{"formula": "ordered GaTe0.5S0.5", "case": "2D slab", "xc": "GLLB-SC", "electron band mass [m₀]": 0.23}
{"formula": "graphite (carbon)", "sg": "P63/mmc", "case": "neutral oxygen interstitial (O_i), 48-atom cell, from the pure elements", "xc": "TPSS", "remark": "doubtful: it includes the strain energy of another functional's geometry", "ΔEf [eV]": 1.76}
{"formula": "rock-salt SrS", "sg": "Fm-3m", "xc": "AM05", "computed widest gap in the density of states around EF [eV]": 2.429, "computed E_gap (HOMO-LUMO) [eV]": 2.429, "experiment": "band gap = 4.32 eV (an indirect gap, at an unstated temperature)"}
{"formula": "Cu2NiSn", "sg": "Pmmn", "xc": "DFT (PBEsol)", "lattice parameter a [Å]": 4.273, "length of lattice vector b [Å]": 5.232, "unit-cell parameter c [Å]": 4.746, "density ρ [g/cm^3]": 9.531, "mean distance to the closest neighbouring atom [Å]": 2.579, "shortest interatomic contact [Å]": 2.548}
{"formula": "ordered WSe0.25S1.75", "sg": "Cm", "case": "neutral missing sulfur atom (v_S) (site 3 of 7), 24-atom cell", "xc": "GFN1-xTB (tight binding)", "computed widest gap in the density of states around EF [eV]": 0.239, "computed E_gap (HOMO-LUMO) [eV]": 0.239}
{"formula": "SrNi2As2(101) surface", "sg": "I4/mmm", "case": "3.9 Å film", "xc": "DFT (PBE)", "IP [eV]": 4.61}
{"formula": "CdI2-type titanium ditelluride", "case": "2D slab, 2 layers", "xc": "r²SCAN+D3(BJ)", "vacuum work function [eV]": 4.96, "experiment": "TiTe2 (1T-CdI2 type, P-3m1): work function = 5.5 eV ((001) face, very-low-energy electron diffraction)"}
{"formula": "aluminum sulfide (Al2S3)", "sg": "R-3c", "xc": "DFT (PBEsol)", "modulus of rigidity (Hill average) [GPa]": 56.23, "Young's modulus (Voigt–Reuss–Hill average) [GPa]": 142.7, "C11 [GPa]": 183.4, "C12 [GPa]": 70.47, "C13 [GPa]": 58.05, "C33 [GPa]": 185.2}
{"formula": "ordered W0.5Mo0.5O3", "sg": "P4cc", "xc": "r2SCAN meta-GGA", "computed band gap [eV]": 1.10}
{"formula": "NaGeNO(100) surface", "sg": "Pca21", "case": "11.2 Å film", "xc": "DFT (PBE)", "electron affinity χ [eV]": 3.25}
{"formula": "cadmium pyrovanadate (Cd2V2O7)", "sg": "C2/m", "case": "(110) facet, 16.6 Å film", "xc": "DFT (PBE)", "electron affinity χ [eV]": 4.61}
{"formula": "silver (Ag)", "case": "(110) facet, 4.2 Å film", "xc": "revPBE+D3(BJ)", "remark": "doubtful", "near-Fermi-level density of states (DOS, window half-width ≈ 0.2 eV) [states/eV per atom]": 0.314}
{"formula": "wurtzite boron phosphide(10-10) surface", "case": "11.1 Å film", "xc": "DFT-LDA", "IP [eV]": 5.22}
{"formula": "MgCd2Te2S", "sg": "Imm2", "xc": "DFT (PBEsol)", "remark": "doubtful: it relaxed to a cell whose proportions differ from the given one's by over 8%", "electron band mass [m₀]": 0.12}
{"formula": "HfNbW2C3(11-20) surface", "sg": "R3m", "case": "6.3 Å film", "xc": "DFT (PBE)", "mean distance to the closest neighbouring atom [Å]": 2.075, "film thickness t from the outermost nuclear positions [Å]": 4.864, "shortest interatomic contact [Å]": 1.997}
{"formula": "tungsten (W)", "case": "molybdenum substitutional (Mo_W), 1 in 32", "xc": "r2SCAN meta-GGA", "remark": "doubtful: it includes the strain energy of another functional's geometry", "ΔE_sub [eV]": 0.01}
{"formula": "ordered In0.5Ga0.5Se(110) surface", "sg": "P4/mmm", "case": "11.5 Å film", "xc": "vdW-DF-C09", "near-Fermi-level density of states (DOS, window half-width ≈ 0.2 eV) [states/eV per atom]": 0.399}
{"formula": "SiC3", "sg": "C2", "xc": "DFT (PBE)", "cell volume per atom [A^3/atom]": 7.7}
{"formula": "TiVSi4", "sg": "P2/c", "case": "neutral missing vanadium atom (Va_V), 24-atom cell, from the pure elements", "xc": "r2SCAN meta-GGA", "remark": "doubtful: it includes the strain energy of another functional's geometry", "ΔEf [eV]": 3.29}
{"formula": "ordered PbZr0.5Ti0.5O3", "sg": "I4mm", "case": "bromine incorporated on the oxygen sublattice (Br_O) (site 2 of 3), 1 in 18", "xc": "LAK", "remark": "doubtful: it includes the strain energy of another functional's geometry", "ΔE_sub [eV]": 4.19}
{"formula": "Ti2HfCN2", "sg": "I4/mmm", "xc": "RPBE", "computed band gap [eV]": 0.00}
{"formula": "ordered Hf0.5Zr0.5N", "sg": "P-3m1", "case": "neutral missing nitrogen atom (v_N) (next to 6 Zr), 32-atom cell", "xc": "DFT-LDA", "near-Fermi-level density of states (DOS, window half-width ≈ 0.4 eV) [states/eV per atom]": 0.292}
{"formula": "NbFeSb", "sg": "F-43m", "case": "neutral Fe vacancy, 24-atom cell", "xc": "PW91", "remark": "doubtful: the moment doesn't fit the electron count, so bands are partly filled on this k-mesh", "net spin magnetization integrated over the cell [Bohr magnetons]": 1.688, "maximum local spin moment [Bohr magnetons]": 0.144}
{"formula": "manganese phosphorus trisulfide (MnPS3)", "sg": "C2/m", "case": "2D slab, 1 layer", "xc": "rev-vdW-DF2", "remark": "not the ground state", "cleavage energy Ecl [J/m^2]": 0.29}
{"formula": "ordered Cd0.4Zn0.6S0.8Se0.2(11-20) surface", "sg": "R3m", "case": "5.9 Å film", "xc": "r2SCAN meta-GGA", "remark": "doubtful: it includes the strain energy of another functional's geometry", "surface formation energy [J/m^2]": 0.47}
{"formula": "FeCoPd(110) surface", "sg": "I4mm", "case": "9.7 Å film", "xc": "DFT (PBEsol)", "magnetization M [μB/atom]": 1.63}
{"formula": "ordered PbCdS0.5Se1.5", "sg": "Pm", "case": "gallium incorporated on the cadmium sublattice (Ga_Cd) (next to 1 S and 5 Se), 25% Ga", "xc": "DFT (PBE)", "lattice parameter a [Å]": 7.511, "length of lattice vector b [Å]": 4.080, "unit-cell parameter c [Å]": 7.424, "average of the 6 shortest interatomic distances from the doping site [Å]": 2.881, "change in average atomic volume [%]": 1.123}
{"formula": "tin carbide (SnC)", "sg": "P63mc", "case": "(10-10) facet, 12.3 Å film, hydrogen-capped", "xc": "HSEsol", "computed band gap [eV]": 2.48}
{"formula": "silicon carbide (SiC)", "sg": "Ama2", "case": "(100) facet, 4.3 Å film", "xc": "r2SCAN meta-GGA", "near-Fermi-level density of states (DOS, window half-width ≈ 0.2 eV) [states/eV per atom]": 0.194}
{"formula": "Rb2AgSb", "sg": "Cmcm", "case": "Mg substituting for Ag, 25% Mg", "xc": "DFT (PBEsol)", "lattice parameter a [Å]": 10.97, "length of lattice vector b [Å]": 8.570, "unit-cell parameter c [Å]": 6.321, "average of the 2 shortest interatomic distances from the doping site [Å]": 2.744, "change in average atomic volume [%]": 1.521}
{"formula": "Sn2HfGeN4", "sg": "Cm", "xc": "PET-OMat-S (machine-learned potential)", "cell volume per atom [A^3/atom]": 15.9}
{"formula": "HfTaNbC3(010) surface", "sg": "Imm2", "case": "6.7 Å film", "xc": "DFT (PBEsol)", "vacuum work function [eV]": 3.39}